Relaxed structures from a DFT study of interstitial Cu in ZrSiO4 (I41/amd)

They can include metastable forms and reference structures, such as a clean host or a free molecule. Learned potentials proposed many of the starting structures, and made any amorphous part.

A periodic cell (CuO64Si16Zr16, charge +1), relaxed in r2SCAN with forces of up to 0.16 eV/Å left:
97
Lattice="6.6226 -6.6226 5.988 6.6226 6.6226 5.988 -6.6226 -6.6226 5.988" pbc="T T T"
Cu 1.656 0.076 1.497
O -1.216 -1.684 2.66
O 1.231 -1.677 2.666
Si -0.005 -1.653 3.742
Zr 3.334 1.688 3.765
O 3.31 -0.432 4.136
O 3.337 -2.874 4.178
O 0.02 -2.865 4.814
O -0.012 -0.414 4.791
Zr 0.022 -4.953 5.233
Si 3.313 -1.633 5.238
O -2.057 -4.879 5.626
O 2.098 -4.964 5.664
O -4.507 -4.931 5.675
O 4.53 -4.948 5.656
O 2.094 1.658 5.652
O 4.528 1.665 5.662
O 2.09 -1.633 6.305
O 4.535 -1.627 6.305
Si 3.315 -4.953 6.739
Si -3.24 -4.871 6.709
Zr 0.001 -1.646 6.736
Zr 6.625 -1.632 6.735
Si 3.305 1.664 6.736
Zr 6.531 4.88 6.703
O 6.609 -3.713 7.141
O 6.616 2.857 7.147
O -0.017 -6.174 7.158
O 6.436 -6.145 7.195
O 0.007 -3.73 7.165
O 6.629 0.436 7.154
O 3.328 -6.174 7.809
O -3.124 -6.145 7.773
O -3.297 -3.714 7.827
O 3.305 -3.73 7.804
O 3.308 0.448 7.811
O 3.303 2.889 7.803
Zr 3.304 -8.262 8.239
Si -0.003 -4.953 8.229
Zr 3.311 -1.644 8.232
Si 6.628 1.644 8.232
Zr -3.22 -8.365 8.266
Si 6.551 -4.871 8.258
O -1.188 -8.287 8.663
O 1.236 -8.254 8.654
O 5.398 -1.652 8.659
O -1.223 -1.627 8.662
O 1.222 -1.632 8.663
O 7.841 -1.641 8.659
O 1.213 -4.965 9.305
O -1.219 -4.948 9.312
O 5.368 -4.88 9.341
O 7.818 -4.931 9.292
O 5.409 1.661 9.293
O 7.851 1.668 9.297
Si 0.032 -8.268 9.733
Zr 3.289 -4.953 9.734
Si -0.001 -1.634 9.73
Si 6.619 -1.643 9.73
Zr 9.933 1.647 9.741
Zr 3.324 1.674 9.713
O 3.302 -9.482 10.147
O 3.323 -7.043 10.155
O 3.291 -2.865 10.153
O 9.915 -2.866 10.16
O 3.323 -0.414 10.178
O 9.931 -0.425 10.159
O 0.019 -9.489 10.796
O 0.004 -7.048 10.797
O -0.026 -2.874 10.789
O 6.632 -2.86 10.808
O 0.002 -0.432 10.832
O 6.611 -0.421 10.801
Zr -0.023 -11.557 11.203
Si 3.315 -8.265 11.226
Zr 0.001 -4.976 11.217
Zr 6.613 -4.948 11.241
Si 3.316 -1.653 11.226
Si 9.902 -1.645 11.223
O 2.083 -4.955 11.658
O 4.527 -4.963 11.663
O 2.094 -8.263 12.297
O 4.536 -8.275 12.297
O 2.08 -1.677 12.302
O 4.527 -1.686 12.309
O 11.122 -1.664 12.293
O 8.698 -1.632 12.301
Si 3.307 -4.978 12.724
Zr 6.631 -1.639 12.716
O 6.627 -6.175 13.144
O 6.632 -3.735 13.153
O 3.305 -6.187 13.801
O 3.319 -3.767 13.809
Zr 3.309 -8.256 14.222
Si 6.63 -4.959 14.219
O 5.406 -4.958 15.293
O 7.841 -4.965 15.304

A periodic cell (CuO64Si16Zr16, atomic moments summing to 0.8 μB), relaxed in r2SCAN with forces of up to 0.17 eV/Å left:
97
Lattice="6.6226 -6.6226 5.988 6.6226 6.6226 5.988 -6.6226 -6.6226 5.988" pbc="T T T"
Cu 1.655 0.027 1.499
O 1.197 -1.791 2.719
O -1.248 -1.68 2.688
Si -0.03 -1.682 3.76
Zr 3.34 1.687 3.762
O 3.295 -0.418 4.149
O 3.341 -2.874 4.189
O -0.012 -0.425 4.794
O -0.034 -2.874 4.857
Zr 0.02 -4.958 5.235
Si 3.307 -1.63 5.234
O -2.06 -4.877 5.623
O 4.525 -4.944 5.649
O 2.093 -4.96 5.663
O -4.507 -4.927 5.684
O 2.09 1.663 5.653
O 4.526 1.663 5.665
O 2.084 -1.635 6.303
O 4.53 -1.615 6.304
Si 3.312 -4.951 6.731
Si -3.238 -4.858 6.713
Zr -0.004 -1.642 6.744
Zr 6.624 -1.624 6.727
Si 3.302 1.666 6.735
Zr 6.566 4.89 6.729
O 6.61 -3.69 7.149
O 6.625 2.828 7.141
O -0.003 -6.161 7.157
O 6.437 -6.103 7.186
O 0.004 -3.726 7.178
O 6.634 0.426 7.164
O 3.315 -6.162 7.811
O -3.125 -6.104 7.781
O -3.298 -3.691 7.82
O 3.308 -3.727 7.79
O 3.304 0.448 7.808
O 3.296 2.885 7.803
Zr -3.254 -8.357 8.236
Zr 3.313 -8.261 8.231
Si 0 -4.95 8.237
Zr 3.314 -1.644 8.223
Si 6.63 1.64 8.236
Si 6.549 -4.858 8.255
O -1.174 -8.255 8.651
O 1.245 -8.25 8.661
O -1.217 -1.616 8.665
O 1.227 -1.634 8.665
O 5.405 -1.642 8.655
O 7.843 -1.639 8.662
O 1.219 -4.96 9.305
O -1.213 -4.944 9.318
O 5.372 -4.878 9.345
O 7.818 -4.927 9.285
O 5.402 1.657 9.292
O 7.842 1.651 9.315
Si 0.028 -8.256 9.728
Zr 3.294 -4.958 9.734
Si 0.005 -1.629 9.735
Si 6.622 -1.642 9.731
Zr 3.319 1.669 9.716
Zr 9.931 1.666 9.728
O 3.346 -2.872 10.111
O 3.298 -9.487 10.155
O 3.323 -7.044 10.156
O 9.922 -2.857 10.163
O 3.325 -0.424 10.174
O 9.925 -0.417 10.157
O 0.011 -9.481 10.791
O 0.01 -7.039 10.799
O -0.028 -2.874 10.778
O 6.637 -2.865 10.8
O 0.017 -0.417 10.819
O 6.611 -0.422 10.801
Zr -0.027 -11.558 11.206
Si 3.312 -8.264 11.225
Zr 0.004 -4.955 11.226
Zr 6.611 -4.955 11.243
Si 3.341 -1.681 11.209
Si 9.907 -1.634 11.228
O 2.092 -4.971 11.643
O 4.531 -4.964 11.665
O 2.115 -1.791 12.25
O 2.091 -8.263 12.294
O 4.53 -8.267 12.3
O 4.56 -1.68 12.28
O 8.689 -1.629 12.295
O 11.108 -1.633 12.306
Si 3.305 -4.982 12.721
Zr 6.622 -1.638 12.726
O 6.63 -6.174 13.148
O 6.638 -3.736 13.153
O 3.299 -6.198 13.791
O 3.309 -3.794 13.816
Zr 3.312 -8.244 14.227
Si 6.631 -4.956 14.22
O 5.409 -4.959 15.292
O 7.843 -4.959 15.302

A periodic cell (CuO64Si16Zr16, charge +2, atomic moments summing to 1 μB), relaxed in r2SCAN with forces of up to 0.40 eV/Å left:
97
Lattice="6.6226 -6.6226 5.988 6.6226 6.6226 5.988 -6.6226 -6.6226 5.988" pbc="T T T"
O 1.231 -1.722 2.66
O -1.219 -1.648 2.661
Si 0.017 -1.674 3.743
Zr 3.366 1.657 3.767
O 3.35 -2.891 4.171
O 3.317 -0.444 4.172
O -0.014 -2.886 4.813
O 0.028 -0.432 4.789
Zr -0.017 -4.982 5.228
Si 3.325 -1.666 5.243
O 2.065 -4.898 5.602
O -4.514 -4.991 5.667
O -2.084 -4.982 5.675
O 2.115 1.64 5.694
O 4.557 1.627 5.675
O 4.545 -5.008 5.773
O 2.099 -1.669 6.309
O 4.544 -1.677 6.318
Si 3.209 -4.876 6.706
Zr 0.014 -1.677 6.746
Zr 6.641 -1.651 6.736
Si 3.341 1.616 6.745
Zr 6.764 4.823 6.696
Si -3.298 -4.974 6.752
O 6.727 -3.744 7.127
O 0.035 -6.201 7.157
O 6.806 -6.202 7.211
O 0.012 -3.76 7.165
O 6.635 0.413 7.155
O 6.616 2.832 7.152
Cu 4.98 -6.446 7.579
O -3.322 -6.191 7.826
O 3.147 -6.185 7.76
O -3.302 -3.753 7.822
O 3.249 -3.742 7.837
O 3.333 0.415 7.826
O 3.358 2.837 7.82
Zr -3.281 -8.282 8.246
Si 0.01 -4.982 8.228
Si 6.781 -4.884 8.241
Zr 3.326 -1.651 8.232
Si 6.63 1.617 8.236
Zr 3.199 -8.427 8.287
O 5.426 -1.682 8.65
O -1.22 -8.277 8.654
O 1.195 -8.31 8.665
O -1.203 -1.65 8.666
O 1.241 -1.659 8.67
O 7.87 -1.69 8.671
O 5.385 -5.086 9.088
O -1.201 -4.99 9.307
O 1.224 -4.988 9.316
O 5.413 1.63 9.308
O 7.856 1.64 9.283
O 7.882 -4.891 9.383
Si -0.024 -8.291 9.738
Si 0.018 -1.657 9.733
Si 6.64 -1.684 9.731
Zr 9.934 1.653 9.693
Zr 3.258 -4.942 9.768
Zr 3.334 1.614 9.755
O 3.321 -7.078 10.118
O 3.294 -9.521 10.173
O 3.357 -2.891 10.162
O 10.029 -2.87 10.199
O 3.341 -0.453 10.16
O 9.922 -0.419 10.173
O -0.009 -9.513 10.797
O 0.006 -7.073 10.803
O 0.022 -2.896 10.8
O 6.59 -2.92 10.789
O 0.029 -0.456 10.837
O 6.653 -0.464 10.806
Zr 0.058 -11.574 11.184
Si 3.324 -8.275 11.231
Zr 0.007 -5.008 11.217
Si 3.366 -1.669 11.226
Si 9.956 -1.634 11.242
Zr 6.668 -4.991 11.287
O 4.55 -4.987 11.605
O 2.11 -4.97 11.657
O 2.106 -8.261 12.3
O 4.549 -8.279 12.292
O 2.144 -1.69 12.295
O 4.563 -1.651 12.309
O 8.739 -1.73 12.315
O 11.188 -1.51 12.347
Si 3.35 -4.977 12.713
Zr 6.622 -1.667 12.712
O 6.633 -6.199 13.155
O 6.627 -3.763 13.16
O 3.35 -6.192 13.789
O 3.354 -3.756 13.784
Zr 3.334 -8.284 14.225
Si 6.631 -4.983 14.231
O 5.424 -4.987 15.323
O 7.862 -4.974 15.293

A periodic cell (CuO64Si16Zr16, charge -3), relaxed in DD-RSH-CAM with forces of up to 0.16 eV/Å left:
97
Lattice="6.6226 -6.6226 5.988 6.6226 6.6226 5.988 -6.6226 -6.6226 5.988" pbc="T T T"
O -1.282 -1.639 2.705
Cu 1.457 -0.226 2.752
Si 0.106 -1.773 3.629
Zr 3.344 1.664 3.721
O 3.34 -2.926 4.218
O 3.475 -0.516 4.177
O 0.011 -2.833 4.913
O -0.092 -0.472 4.869
Zr 0.02 -4.949 5.224
Si 3.372 -1.678 5.247
O -4.515 -4.91 5.64
O -2.092 -4.942 5.629
O 4.457 1.573 5.624
O 2.102 -4.96 5.693
O 4.516 -4.936 5.659
O 2.035 1.634 5.704
O 2.149 -1.635 6.311
O 4.559 -1.652 6.353
Si -3.299 -4.924 6.706
Si 3.322 -4.943 6.741
Zr -0.004 -1.629 6.691
Si 3.287 1.646 6.722
Zr 6.649 -1.5 6.777
Zr 6.621 4.881 6.822
O 6.236 2.824 6.853
O 0.03 -6.161 7.127
O 6.533 -6.034 7.101
O 6.569 -3.624 7.149
O 0.019 -3.743 7.168
O 6.714 0.59 7.209
O -3.298 -6.134 7.744
O 3.329 -6.151 7.813
O -3.291 -3.7 7.752
O 3.314 -3.728 7.804
O 3.331 0.462 7.831
O 3.307 2.871 7.785
Zr -3.195 -8.385 8.233
Zr 3.351 -8.255 8.227
Si 0.04 -4.964 8.215
Si 6.507 -4.834 8.195
Zr 3.311 -1.637 8.231
Si 6.709 1.989 8.242
O -1.081 -8.229 8.622
O -1.191 -1.612 8.642
O 1.232 -1.582 8.624
O 7.339 3.622 8.56
O 1.288 -8.243 8.672
O 5.413 -1.587 8.681
O 7.833 -1.617 8.674
O -1.135 -5.001 9.293
O 1.268 -4.981 9.258
O 5.331 -4.898 9.293
O 7.716 -4.865 9.274
O 5.451 1.799 9.308
O 7.849 1.467 9.379
Si 0.071 -8.253 9.734
Zr 3.285 -4.951 9.744
Si 0.027 -1.609 9.712
Si 6.625 -1.632 9.747
Zr 9.905 1.64 9.73
Zr 3.354 1.687 9.716
O 3.296 -2.84 10.139
O 9.93 -2.79 10.145
O 3.306 -9.475 10.153
O 3.302 -7.047 10.174
O 3.298 -0.424 10.177
O 9.966 -0.401 10.171
O 0.061 -2.867 10.692
O 0.029 -9.471 10.778
O 0.049 -7.058 10.831
O 6.622 -2.856 10.802
O 0.026 -0.411 10.791
O 6.601 -0.448 10.837
Zr -0.006 -11.555 11.21
Si 3.31 -8.269 11.231
Zr 6.601 -5.007 11.227
Zr -0.057 -4.946 11.191
Si 3.294 -1.65 11.239
Si 9.946 -1.616 11.228
O 2.096 -4.953 11.641
O 4.509 -4.979 11.648
O 2.093 -8.27 12.296
O 4.509 -8.292 12.306
O 2.091 -1.71 12.318
O 4.543 -1.683 12.261
O 8.728 -1.625 12.294
O 11.142 -1.607 12.307
Si 3.3 -5.033 12.718
Zr 6.637 -1.644 12.72
O 6.613 -3.736 13.149
O 6.605 -6.15 13.154
O 3.319 -6.257 13.763
O 3.313 -3.883 13.826
Zr 3.334 -8.292 14.238
Si 6.629 -4.942 14.222
O 5.43 -4.957 15.303
O 7.856 -4.939 15.27
